BAlN2 (space group P3m1), (11-20) surface, 7.1 Å film
functional: GGA-PBEsol
calculated E_g^dir: 2.477 eV

silica (space group Pna21, #33), (0 1 0) surface, 10.6 Å slab
functional: HSE06@PBE
calculated E_g^dir: 5.688 eV
observed: bulk SiO2 (P42/mnm): optical gap 8.75 eV (single crystal, 290 K, optical absorption threshold)

Cu3In2AlO6 (space group C2/m, #12), (1 0 0) surface, 14.1 Å slab
functional: GGA-PBEsol
calculated E_g^dir: 0.157 eV

WZ gallium arsenide, (11-20) surface, 10.0 Å slab
functional: GGA-PBEsol
E_vac − E_VBM: 5.13 eV
observed: GaAs (F-43m): ionisation energy 5.5 eV (sum of gap and electron affinity)

NiCu3 (space group Pmmm, #47), (1 1 0) surface, 6.2 Å slab
functional: PET-OMat-S (machine-learned potential)
surface energy σ: 1.60 J m-2

HfSSe, I_{S} center in a sheet, 25% I doping
functional: GGA-PBEsol
separation of the outermost nuclei along the surface normal: 3.642 Å
average distance from the impurity site to the 3 nearest atoms: 2.959 Å
areal strain based on area per atom: 0.414 %

SnSi2Ge3 (space group P3m1, #156)
functional: GGA-PBEsol
remark: doubtful
average DOS within approximately ±0.2 eV of the Fermi level: 0.052 states/eV per atom

GaAl4Sb5 (space group Imm2, #44), (1 0 0) surface, 8.7 Å slab
functional: r²SCAN
E_vac − E_CBM: 4.04 eV